Simulation summary

| Formula | Symmetry | observed | Functional | Result |
|---|---|---|---|---|
| CdCe2N2Se2 | P4_2/nmc | - | DFT-r2SCAN | hull distance 18 meV/atom; atomization energy per atom 4.94 eV per atom; ρ_calc 6.57 g/cm3 |
| Ga2ZnAu2 | P6_3/mmc | - | DFT-r2SCAN | ρλ along the worst axis 14.4 ×10⁻¹⁶ Ω m² |
| Pu2PaK3S6 | C2/m | - | r2SCAN+rVV10 | Pa–S nearest-neighbor distance 2.76 Å; Pu–S nearest-neighbor distance 2.84 Å; K–S nearest-neighbor distance 3.16 Å |
| Zn11YSi | C2/m | - | DFT-r2SCAN | bare plasma frequency ωpl 5.12 eV; root-mean-square Fermi velocity 8.14 ×10⁵ m/s; ρ0 × λ 16.7 ×10⁻¹⁶ Ω m²; ωp,min 4.50 eV; maximum plasma frequency 5.96 eV; figure of merit ρλ along the optimal transport axis 13.3 ×10⁻¹⁶ Ω m² |
| PtRhMo | I4mm | - | DFT-r2SCAN | bare plasma frequency ωpl 6.79 eV; root-mean-square Fermi velocity 6.05 ×10⁵ m/s; ρ0 × λ 6.88 ×10⁻¹⁶ Ω m²; ωp,min 4.07 eV; maximum plasma frequency 7.80 eV; figure of merit ρλ along the optimal transport axis 5.24 ×10⁻¹⁶ Ω m² |
| GdMgPt | P-62m | volume = 21.44 Å³/atom (diffraction) | DFT-r2SCAN | volume 21.6 A^3/atom |
| PtCaN | P4_2/mmc | - | DFT-r2SCAN | g(EF) 0.29 per eV per atom |
| NbCa3As3O | Pnma | - | DFT-r2SCAN | effective electron mass in the b direction 0.73 m_e; conduction-band effective mass along a 1.0 m_e; electron effective mass along c 1.4 m_e |
| Na5CsSe3 | Cmcm | - | DFT-HSE06 | calculated band-gap energy 2.90 eV |
| PuGa | Immm | - | DFT-r2SCAN | R at λ = 450 nm 52 %; R at λ = 550 nm 55 %; R at λ = 633 nm 58 %; R at λ = 650 nm 58 % |
| rhombohedral arsenic telluride | - | bulk modulus = 37 GPa (295 K, synchrotron powder XRD in a diamond anvil cell) | r2SCAN+rVV10 | dE_g/dP -83.3 meV/GPa; calculated bandgap volume deformation potential αV 2.42 eV; calculated dE_g^dir/d ln V 3.94 eV; bulk modulus (K) 29.1 GPa |
| C4H2N3S2 | P-1 | - | r2SCAN+rVV10 | ⟨q_Bader⟩(C) 0.49 e; ⟨q_Bader⟩(H) 0.11 e; ⟨q_Bader⟩(N) -1.29 e; ⟨q_Bader⟩(S) 0.83 e |
| IrNi2MgC | P4/mmm | - | DFT-r2SCAN | L* (CIELAB colour) 75; colour parameter a* 0.00; CIELAB b* 6; chroma C* 6 |
| FeZnRbCs5O5 | Cm | - | r2SCAN+U shifted to the HSE06 gap | refractive index at 589 nm in a direction 24° from the a axis 1.89; b-axis refractive index at 589 nm 1.91; refractive index (589 nm, 32° from c) 1.94 |
| FeCaTl2F6 | I4/mmm | - | r2SCAN+U | basal-plane hole effective mass 25 m_e |
| VAl4O7 | Cmcm | - | r2SCAN+U shifted to the HSE06 gap | refractive index na at 589 nm 1.70; b-axis refractive index at 589 nm 1.69; refractive index for 589 nm light polarised parallel to the c-axis 1.70 |